| Formula | Symmetry | System | Functional | Remark | Highest Γ-point phonon frequency [cm-1] | measured |
|---|---|---|---|---|---|---|
| Pd5InGe | P4/mmm | - | MACE-MPA-0 (machine-learned potential) | without LO-TO splitting | 222 | - |
| In4AlGaN6 | Pm | +2% [100] uniaxial strain | GGA-PBEsol | without LO-TO splitting | 662 | - |
| Ge2SSe2Te | P3m1 | - | r2SCAN+rVV10 | without LO-TO splitting | 329 | - |
| ScCoIr2B2 | Cccm | +1% equibiaxial strain in (010) | r²SCAN | without LO-TO splitting | 808 | - |
| TlGa3Al2P6 | P3m1 | - | r²SCAN | without LO-TO splitting | 459 | - |
| V2GeSn | Pmm2 | - | PET-OMAD-S (machine-learned potential) | without LO-TO splitting | 306 | - |
| MoCu3 | Pmmm | - | PET-OMat-S (machine-learned potential) | without LO-TO splitting | 243 | - |
| CsIrTe2 | P63/mmc | - | DFT-LDA | without LO-TO splitting | 181 | - |
| NaLiCdO2 | P3m1 | biaxially strained by +3% in the (11-20) plane, cell otherwise fixed | r2SCAN+D4 | without LO-TO splitting | 493 | - |
| In2PdClBr3 | Amm2 | - | GGA-PBEsol | without LO-TO splitting | 303 | - |
| TaRu4CN4 | P3m1 | - | GGA-PBEsol | without LO-TO splitting | 622 | - |
| CdSbI | P21/m | - | rVV10 | doubtful: differences from other cells or methods may come from unequal k-meshes, smearings or other settings; without LO-TO splitting | 173 | - |
| Lu2S2Te | Immm | - | MACE-MPA-0 (machine-learned potential) | without LO-TO splitting | 282 | - |
| AuAg2Sn | I-4m2 | - | GGA-PBEsol | without LO-TO splitting | 144 | - |
| Cd2Zn2Se3Te | Pm | - | r²SCAN | without LO-TO splitting | 206 | - |
| SrInN | P4/nmm | - | HSE | without LO-TO splitting | 630 | - |
| NaLaAuAs | F-43m | - | PET-OMat-S (machine-learned potential) | without LO-TO splitting | 164 | - |
| carbon (C) | Fd-3m | +3% equibiaxial strain in (110) | GGA-PBEsol | without LO-TO splitting | 1282 | unstrained C (diamond, Fd-3m): highest zone-centre phonon = 1332 cm⁻¹ (single crystal, T2g, Raman) |
| NbCu2 | I4/mmm | - | HSEsol | without LO-TO splitting | 226 | - |
| Cr4NiGaS8 | F-43m | - | GGA-PBEsol | without LO-TO splitting | 411 | - |
| Cu2GaBTe4 | I-4 | +0.5% [100] uniaxial strain | GGA-PBEsol | without LO-TO splitting | 491 | - |
| Cd4Zn3S5Te2 | R3m | +0.5% equibiaxial strain in (0001) | GGA-PBEsol | without LO-TO splitting | 319 | - |
| Cd2Si2AsP3 | C2 | keeping the Cd2Ge2AsP3 lattice | GGA-PBEsol | without LO-TO splitting | 432 | - |
| Nb2CuC | R-3m | on the lattice of Nb2AuC | HSE | without LO-TO splitting | 642 | - |
| In5Ga2Sb3As4 | R3m | -3.6% uniaxial strain along [0001], other dimensions held | r²SCAN | without LO-TO splitting | 261 | - |
| post-perovskite magnesium metagermanate | - | -1% equibiaxial strain in (100) | r²SCAN | without LO-TO splitting | 779 | unstrained MgGeO3 (R-3): highest zone-centre phonon = 722 cm⁻¹ (powder, Raman and infrared spectroscopy) |
| Pb3CdSe2Te2 | R3m | - | PET-MAD-S 1.6 (machine-learned potential) | without LO-TO splitting | 171 | - |
| Sr2Sc2O5 | C2/m | at 5 GPa | r²SCAN | without LO-TO splitting | 601 | - |
| CsRbTl2Hg2S4 | P2 | -0.5% equibiaxial strain in (001) | r²SCAN | without LO-TO splitting | 355 | - |
| Na2RhO2F | P-3m1 | - | GGA-PBEsol | without LO-TO splitting | 511 | - |
| silicon disulfide (SiS2) | P6322 | - | N12 | without LO-TO splitting | 641 | SiS2 (bulk chain structure of edge-sharing tetrahedra, Ibam): highest zone-centre phonon = 630 cm⁻¹ (Raman) |
| chalcopyrite ZnSnP2 | I-42d | +2.4% biaxial strain in the (100) plane | r²SCAN | without LO-TO splitting | 344 | - |